DFT results

Measurements on TaSiAs (P4/nmm) find a volume of 16.03 Å³/atom (diffraction). With PET-OMat-S (machine-learned potential), we obtain for tetragonal TaSiAs (P4/nmm, #129) a volume of 16.3 Å³ per atom.

In the lab, Cu2O (Pn-3m) shows a volume of 12.97 Å³/atom (diffraction). Calculations on Cu2O (Pn-3m) with MACE-MPA-0 (machine-learned potential) yield a volume of 13.2 Å³ per atom.

Calculations on Si3Ge (P-4m2) with Tersoff (force field) yield a volume of 20.6 Å³ per atom.

With PBE+D3(BJ), we obtain for Hf2TiSe6 (R-3) a volume of 23.0 Å³ per atom.

As measured, Li2AgSn (Fm-3m) has a volume of 17.68 Å³/atom (diffraction). Calculations on cubic Li2AgSn (Fm-3m, #225) with PET-OMat-S (machine-learned potential) yield a volume of 17.4 Å³ per atom.

Calculations on rhombohedral Au2CuSn3 (R-3c, #167) with DFT-PBEsol yield a volume of 21.2 Å³ per atom.

Calculations on trigonal HfSi3C4 (P3m1, #156) with DFT-PBE yield a volume of 11.8 Å³ per atom.

In the lab, MoFe2B4 (Immm) shows a volume of 8.47 Å³/atom (diffraction). Calculations on orthorhombic MoFe2B4 (Immm, #71) with DFT-PBEsol yield a volume of 8.1 Å³ per atom.

With DFT-PBE, we obtain for rhombohedral GaAlO3 (R-3, #148) a volume of 9.4 Å³ per atom.

Measurements on GeO2 (P3121) find a volume of 13.54 Å³/atom (298 K, diffraction). Calculations on α-quartz GeO2 (P3121, #152) with DFT-PBEsol yield a volume of 13.6 Å³ per atom.

With DFT-PBEsol, we obtain for cubic Zr4CN3 (Pm-3m, #221) a volume of 12.0 Å³ per atom.

Calculations on rhombohedral RuCu (R-3m, #166) with DFT-PBEsol yield a volume of 12.6 Å³ per atom.